Computed values

| Formula | Symmetry | Case | Theory | V/N [Å³ per atom] | experimental value |
|---|---|---|---|---|---|
| ordered Zr0.25Ti0.75O2 | C222 | +1.6% (010) biaxial strain | r²SCAN | 12 | - |
| Mn2FeNi | P4/mmm | uniaxial strain ∥ [110]: -1.5% | PBE | 12 | - |
| CuPt-ordered In0.5Ga0.5Sb | - | external pressure of 8 GPa | PBE | 29 | - |
| hexagonal hafnium diboride | - | uniaxial strain ∥ [0001]: -0.8% | PBEsol | 10 | unstrained HfB2 (P6/mmm): volume = 9.90 Å³/atom (diffraction) |
| CrWN2 | P63/mmc | - | MACE-MPA-0 (machine-learned potential) | 9 | - |
| IrPtPd2Si4 | Pm | - | PBE | 15 | - |
| BaSrHf2O6 | P4/mmm | +0.8% biaxial strain in the (001) plane | PET-MAD-S 1.6 (machine-learned potential) | 14 | - |
| LaRh2Ge2 | I4/mmm | - | LDA | 18 | - |
| SrZrSi2 | Amm2 | -0.5% (001) biaxial strain | PBEsol | 22 | - |
| ordered Cd0.5Zn0.5S | P3m1 | uniaxial strain ∥ [11-20]: +1% | Stillinger-Weber (force field) | 22 | - |
| NaAg4CrO4 | Pmmn | - | PBE+U | 15 | - |
| Mg4As2Se | P4/mmm | - | PBEsol | 23 | - |